Calculated properties

Within DFT-PBEsol, Ba4RhAsBrCl [P2/m] (-1% [010] uniaxial strain) is found to have a cell volume per atom of 34.1 A^3/atom.
Within HSE12s, BaSrF2 [R-3m] ((0001) biaxial strain, ε = -1.5%) is found to have a cell volume per atom of 27.8 A^3/atom.
scheelite-type zirconium germanate ((001) biaxial strain, ε = -0.75%) was studied in DFT-HSE06, where its cell volume per atom equals 10.3 A^3/atom. In experiments on unstrained ZrGeO4 (I41/a), the volume is 10.41 Å³/atom (diffraction).
Within DFT-r2SCAN, chalcopyrite BeSiAs2 [I-42d] is found to have a cell volume per atom of 19.0 A^3/atom.
Within DFT-r2SCAN, Ta5Cr [C2/m] (-2% [001] uniaxial strain) is found to have a cell volume per atom of 16.9 A^3/atom.
CsCl-type iron monosilicide (under 6 GPa pressure) was studied in DFT-HSE06, where its cell volume per atom equals 9.8 A^3/atom.
AlLaSn [I4/mmm] was studied in DFT-PBEsol, where its cell volume per atom equals 25.9 A^3/atom.
HfTe2S [P21/m] was studied in r2SCAN+D3(BJ)-ATM, where its cell volume per atom equals 25.6 A^3/atom.
Sr2Ca2Mg2P2BiSb [Cm] was studied in DFT-r2SCAN, where its cell volume per atom equals 29.0 A^3/atom.
Within WC, LaCoSi [I41md] is found to have a cell volume per atom of 19.6 A^3/atom.
Ru2Cu3 [I4/mmm] was studied in SevenNet-l3i5 (machine-learned potential), where its cell volume per atom equals 12.8 A^3/atom.
Within DFT-PBEsol, Ni2AuSn [Fm-3m] is found to have a cell volume per atom of 14.2 A^3/atom.
Within MACE-MPA-0 (machine-learned potential), Ag2AlSn [P4/mmm] is found to have a cell volume per atom of 19.8 A^3/atom.
Tl3SbSe3 [R3m] was studied in DFT (LDA), where its cell volume per atom equals 28.2 A^3/atom.
Within DFT-HSE06, Nb2CuAl3 [R-3m] is found to have a cell volume per atom of 15.0 A^3/atom.
Within DFT (LDA), NiSe6I2 [P-1] is found to have a cell volume per atom of 24.9 A^3/atom.
Within AM05, V3Fe [Pm-3n] ((001) biaxial strain, ε = -2.25%) is found to have a cell volume per atom of 11.7 A^3/atom.
Ta2RuRh [Fm-3m] was studied in DFT-PBEsol, where its cell volume per atom equals 15.6 A^3/atom.
Within DFT (LDA), tantalum disulfide (TaS2) [R-3m] ((0001) biaxial strain, ε = -2.4%) is found to have a cell volume per atom of 17.8 A^3/atom. Experiment gives unstrained TaS2 (Fmm2) a volume of 35.06 Å³/atom (diffraction).
Within vdW-DF3-opt2, BaPdP [P63/mmc] is found to have a cell volume per atom of 24.2 A^3/atom.
Within r2SCAN+rVV10, Sc4PdNi2Cu [R-3m] is found to have a cell volume per atom of 16.3 A^3/atom.
LuScAu2O6 [P2/m] ((100) biaxial strain, ε = +1.5%) was studied in DFT-HSE06, where its cell volume per atom equals 13.7 A^3/atom.
Cd3Se2Te [I-4m2] was studied in vdW-DF-C09, where its cell volume per atom equals 30.5 A^3/atom.
MgHgZn3Se5 [R3m] was studied in DFT-PBEsol, where its cell volume per atom equals 24.3 A^3/atom.
Within DFT-PBEsol, Ca2SnTe2Se [C2/m] (remark: doubtful: it relaxed to a cell whose proportions differ from the given one's by over 8%) is found to have a cell volume per atom of 29.7 A^3/atom.
Within DFT-r2SCAN, Cd2Mg2STe3 [Pmm2] is found to have a cell volume per atom of 31.5 A^3/atom.
NbTi3Ge2 [I4mm] was studied in PET-OMAD-S (machine-learned potential), where its cell volume per atom equals 15.9 A^3/atom.
Within HSE12s, CsCdBi [P4/nmm] is found to have a cell volume per atom of 39.5 A^3/atom.
V4NiPd [Cmmm] ((001) biaxial strain, ε = +1.5%) was studied in DFT-PBEsol, where its cell volume per atom equals 12.8 A^3/atom.
Within MACE-MPA-0 (machine-learned potential), HfNbRuZn [I4/mmm] (remark: doubtful: it relaxed to a cell whose proportions differ from the given one's by over 8%) is found to have a cell volume per atom of 16.7 A^3/atom.
Within vdW-DF3-opt1, AlB3N4 [P-4m2] is found to have a cell volume per atom of 6.9 A^3/atom.
Within DFT-PBEsol, CrB-type vanadium monoboride [Cmcm] ((100) biaxial strain, ε = +1.2%) is found to have a cell volume per atom of 9.0 A^3/atom. As measured, unstrained VB (Cmcm) has a volume of 9.43 Å³/atom (diffraction).